DFT results

1. ScLiF4 (R-3m), under +3% shear between [0001] and [1-100]: DFT-PBE (remark: doubtful) hole effective mass mh* harmonically averaged over directions 2.376 m0
2. In4S3Se3 (P2/m): HSE06+D3(BJ)-ATM theoretical Eg^dir 1.147 eV
3. GeSb2Te4 (R-3m), +1.2% (0001) biaxial strain: PET-OMat-S (machine-learned potential) cell volume per atom 30.2 A^3/atom
4. Lu2Zr3Al3 (Amm2): LAK (remark: doubtful: it includes the strain energy of another functional's geometry) ΔEf -0.08 eV/atom
5. WNbSe4, isolated sheet, biaxial strain ε∥ = +1.5%: DFT-PBE average DOS within approximately ±0.2 eV of the Fermi level 0.536 states/eV per atom, elastic strain energy 5.321 meV atom⁻¹, mean normal membrane stress (tension positive) 1.766 N/m
6. MnCl2 (R-3m), constrained to the NiCl2 lattice: DFT (LDA) (remark: without LO-TO splitting) highest optical phonon frequency at Γ 310 cm⁻¹
7. YSeH (P-6m2), +2.4% strain along [11-20], no Poisson relaxation: DFT-PBEsol (remark: without LO-TO splitting) highest optical phonon frequency at Γ 1090 cm⁻¹
8. MgSiAs2 (R-3m), +3% biaxial (0001) strain at constant perpendicular cell length: rSCAN average DOS within approximately ±0.2 eV of the Fermi level 0.453 states/eV per atom, average band velocity magnitude at EF 5.657 10⁵ m/s, elastic strain energy 19.87 meV atom⁻¹, average of the two in-plane principal stresses (tension taken as positive) 5.205 GPa
9. ordered Si0.75Ge0.25O2 (Pmmm), +1.5% strain along [100], no Poisson relaxation: DFT-PBEsol hole effective mass mh* harmonically averaged over directions 1.238 m0, elastic strain energy 3.449 meV atom⁻¹, σ (uniaxial, tension positive) 9.424 GPa
10. ordered Mg0.25Cd0.75O (P3m1): DFT-PBEsol ΔEf -1.41 eV/atom
11. HfTaMoC3 (P-3m1), -1.5% uniaxial strain along [11-20]: DFT-PBEsol theoretical energy gap 0.00 eV
12. Ni9Fe2Mn (P-3m1): DFT-PBEsol wavenumber of the lowest-lying optical phonon at the Brillouin zone centre (negative if imaginary) 132.9 cm⁻¹
13. NbTaCN (R3m): DFT-PBEsol average DOS within approximately ±0.2 eV of the Fermi level 0.307 states/eV per atom, average band velocity magnitude at EF 7.739 10⁵ m/s
14. B3Al2Sb5 (C2): DFT-PBE ΔEf 0.27 eV/atom
15. TaWC2 (P-3m1): DFT-r2SCAN ΔEf -0.13 eV/atom
16. Ba2S3 (I41md), +4.5% strain along [001], no Poisson relaxation: SevenNet-0+D3(BJ) (machine-learned potential) elastic strain energy 11.03 meV atom⁻¹, σ (uniaxial, tension positive) 2.515 GPa
17. Bi2MnP2I2 (R-3m): DFT (LDA) total magnetic moment per atom 0.66 μ_B/atom
18. B2AsSb (P-4m2), -2% (001) biaxial strain: DFT (LDA) cell volume per atom 15.0 A^3/atom
19. Hf2Zr3O10 (R-3m), -2% uniaxial strain along [0001]: DFT-PBE mean strain normal to the load axis 0.778 %
20. rock-salt CrN (Fm-3m): CHGNet 0.3.0 (machine-learned potential) (remark: not the ground state) incompressibility 162 GPa; vs experiment: bulk modulus = 257 GPa (powder, 300 K, synchrotron X-ray diffraction in a large-volume press)
21. Sn2TiSSe5 (P3m1), [11-20] axis strained uniaxially by +1.5%: r²SCAN+D3(BJ) cell volume per atom 24.5 A^3/atom
22. SnZnHgS4 (I-4): PBE+D3 hole effective mass mh* harmonically averaged over directions 0.388 m0
23. Ni3Pt (Cmmm), under +4.5% shear between [010] and [100]: DFT-PBE average nearest-neighbor distance ⟨dNN⟩ 2.539 Å, minimum distance from Pt to its nearest neighbors 2.539 Å, maximum first-shell Pt–neighbour separation r_max 2.641 Å
24. siderite (FeCO3), ferromagnetic order: HSE03 max. atomic spin moment ms 3.530 μB; vs experiment: FeCO3 (calcite type, R-3c): ordered moment = 5 μB (for Fe, neutron diffraction)
25. AlLiCs2I6 (P4/mmm): DFT-PBE ΔEf -1.18 eV/atom
26. ordered W0.75Mo0.25O3 (P4): DFT-PBEsol a-axis lattice constant 5.239 Å, c lattice constant 7.881 Å, theoretical density 6.443 g/cm³, average nearest-neighbor distance ⟨dNN⟩ 1.827 Å, minimum distance from W to its nearest neighbors 1.753 Å, maximum first-shell W–neighbour separation r_max 1.904 Å
27. Re2S3Se (Cm): DFT (LDA) theoretical energy gap 0.00 eV
28. Li2PbIn (Fm-3m): DFT (LDA) theoretical energy gap 0.00 eV
29. ZrY2O5 (Pnma): DFT-PBEsol maximum first-shell O–neighbour separation r_max 2.358 Å
30. ordered AlTe0.5Se0.5 (R3m), under +1.5% shear between [11-20] and [0001]: revTPSS theoretical energy gap 1.02 eV
31. body-centered tetragonal Sn (I4/mmm), [100] axis strained uniaxially by -2.4%: DFT-r2SCAN (remark: doubtful) elastic strain energy 1.499 meV atom⁻¹
32. Ba3SrNb2O9 (P63/mmc): revPBE theoretical Eg^dir 3.412 eV